DFT results

DFT (r2SCAN) predicts that In<sub>2</sub>AgYb in Cmcm, No. 63 has a cell volume per atom of 23.5 Å3/atom.
SevenNet-0 (machine-learned potential) gives Cs3Tl2GaO6 in C2/m a cell volume per atom of 17.7 Å3/atom.
DFT-PBEsol predicts that PtCo<sub>4</sub>Ir<sub>2</sub> in Imm2, No. 44 has a cell volume per atom of 12.1 Å3/atom.
WC gives ordered Na<sub>0.5</sub>Li<sub>0.5</sub>O in P-6m2, No. 187 a cell volume per atom of 11.0 Å3/atom.
DFT (r2SCAN) predicts that Mo<sub>4</sub>PrLaSi<sub>4</sub>C<sub>2</sub> in I4/mmm, No. 139 has a cell volume per atom of 16.3 Å3/atom.
PET-MAD-S 1.6+D3(BJ) (machine-learned potential) gives Cu<sub>2</sub>SiS<sub>3</sub> in Cmc2<sub>1</sub>, No. 36 a cell volume per atom of 17.2 Å3/atom.
AM05 predicts that CdNa<sub>2</sub>SiSe<sub>4</sub> in I-42m, No. 121 has a cell volume per atom of 23.8 Å3/atom.
DFT (r2SCAN) predicts that Ta<sub>2</sub>ScLuO<sub>8</sub> in P2, No. 3 has a cell volume per atom of 12.1 Å3/atom.
PET-OMat-S+D3(BJ) (machine-learned potential) gives Ga<sub>2</sub>AgNaTe<sub>4</sub> in I-42m, No. 121 a cell volume per atom of 31.8 Å3/atom.
DFT (r2SCAN) gives Al<sub>2</sub>Ta<sub>2</sub>Hf in P4/mbm, No. 127 a cell volume per atom of 17.6 Å3/atom.
DFT (r2SCAN) gives ordered TiIrSi<sub>0.75</sub>Ge<sub>0.25</sub> in Pm, No. 6 a cell volume per atom of 14.7 Å3/atom.
rigid-ion Morse (force field) predicts that ZrBaO<sub>3</sub> in R-3c, No. 167 (remark: doubtful) has a cell volume per atom of 14.8 Å3/atom. As measured, ZrBaO3 (Pm-3m) has a volume of 14.73 Å³/atom (diffraction).